DFT results

Calculations on SrSnO3 (space group Imma) with PBE0 yield a calculated maximum bandgap in the neighbourhood of the Fermi energy of 4.272 eV and a calculated energy gap between occupied and unoccupied states of 4.272 eV. When SrSnO3 (Pnma) is measured, the band gap is 3.93 eV. Calculations on a neutral O vacancy in FrBe2BO3F2 (space group R32) (36-atom cell) with DFT (r2SCAN) yield a calculated maximum bandgap in the neighbourhood of the Fermi energy of 4.016 eV and a calculated energy gap between occupied and unoccupied states of 4.016 eV. Calculations on a Zr-on-Hf substitution in NaLaHf2O6 (space group Imm2) (substituted fraction x = 1/8) with DD-PBE0 yield a calculated maximum bandgap in the neighbourhood of the Fermi energy of 6.227 eV and a calculated energy gap between occupied and unoccupied states of 6.227 eV. Calculations on Na substituting for Mg in wurtzite MgSe (space group P63mc) (1 in 18) with hybrid DFT (HSE06) yield a calculated maximum bandgap in the neighbourhood of the Fermi energy of 3.233 eV, a calculated energy gap between occupied and unoccupied states of 0.000 eV, a total spin moment m_s of the cell of 1 Bohr magnetons and a max. atomic spin moment m_s of 0.178 Bohr magnetons. As measured, undoped MgSe (zincblende, F-43m) has a band gap of 4.0 eV. Calculations on a neutral native Li interstitial in KLiZnTe2 (space group I-4m2) (25 atoms per supercell) with r²SCAN+D3(BJ) yield a calculated maximum bandgap in the neighbourhood of the Fermi energy of 1.945 eV and a calculated energy gap between occupied and unoccupied states of 0.000 eV. Calculations on a neutral Al-on-B antisite (site 1 of 3) in Ga3Al2B3P8 (space group P222) (32 atoms per supercell) with DFT-PBEsol yield a calculated maximum bandgap in the neighbourhood of the Fermi energy of 0.846 eV and a calculated energy gap between occupied and unoccupied states of 0.846 eV. Calculations on a Te-on-P substitution (site 1 of 2) in BaGe7P12 (space group R-3) (substituted fraction x = 1/24) with MS0 yield a calculated maximum bandgap in the neighbourhood of the Fermi energy of 0.996 eV and a calculated energy gap between occupied and unoccupied states of 0.000 eV. Experimentally, undoped BaGe7P12 (R-3) has a band gap of 1.6 eV (powder, diffuse reflectance). With v2-sregTM, we obtain for the neutral Ti interstitial in spinel CdIn2O4 (28 atoms per supercell) (remark: doubtful: a label or description may not fit the structure that was computed) a calculated maximum bandgap in the neighbourhood of the Fermi energy of 0.630 eV. Calculations on Ba3NiO4 (space group R-3c) with RS-DDH yield a calculated maximum bandgap in the neighbourhood of the Fermi energy of 3.675 eV, a calculated energy gap between occupied and unoccupied states of 3.675 eV and a max. atomic spin moment m_s of 1.485 Bohr magnetons. With optB88-vdW, we obtain for W2SSe3 (space group P3m1) a calculated maximum bandgap in the neighbourhood of the Fermi energy of 0.697 eV and a calculated energy gap between occupied and unoccupied states of 0.697 eV. Calculations on Ge7S3Se2Te2 (space group Cm) with revM06 (remark: doubtful) yield a calculated maximum bandgap in the neighbourhood of the Fermi energy of 1.890 eV and a calculated energy gap between occupied and unoccupied states of 1.890 eV. With hybrid DFT (HSE06), we obtain for As substituting for Al in Sr2AlNbO6 (space group Fm-3m) (1 in 4) a calculated maximum bandgap in the neighbourhood of the Fermi energy of 2.255 eV and a calculated energy gap between occupied and unoccupied states of 2.255 eV. Calculations on a neutral Zr-on-Hf antisite (site 4 of 4) in Hf4ZrSSe9 (space group P3m1) (45 atoms per supercell) with SCAN+rVV10 yield a calculated maximum bandgap in the neighbourhood of the Fermi energy of 0.682 eV and a calculated energy gap between occupied and unoccupied states of 0.682 eV. Calculations on Te substituting for Se (site 1 of 2) in a sheet of Sb2Se3 (1 in 18) with hybrid DFT (HSE06) yield a calculated maximum bandgap in the neighbourhood of the Fermi energy of 1.667 eV and a calculated energy gap between occupied and unoccupied states of 1.667 eV. With hybrid DFT (HSE06), we obtain for a neutral Zn-on-Te antisite (site 1 of 3) in MgZn5S3Te3 (space group P3m1) (36 atoms per supercell) a calculated maximum bandgap in the neighbourhood of the Fermi energy of 0.470 eV and a calculated energy gap between occupied and unoccupied states of 0.470 eV. With rVV10+U, we obtain for Cu substituting for Ge (5-fold site) in CaGe2O5 (space group Pbam) (1 in 8) (remark: doubtful) a calculated maximum bandgap in the neighbourhood of the Fermi energy of 1.523 eV.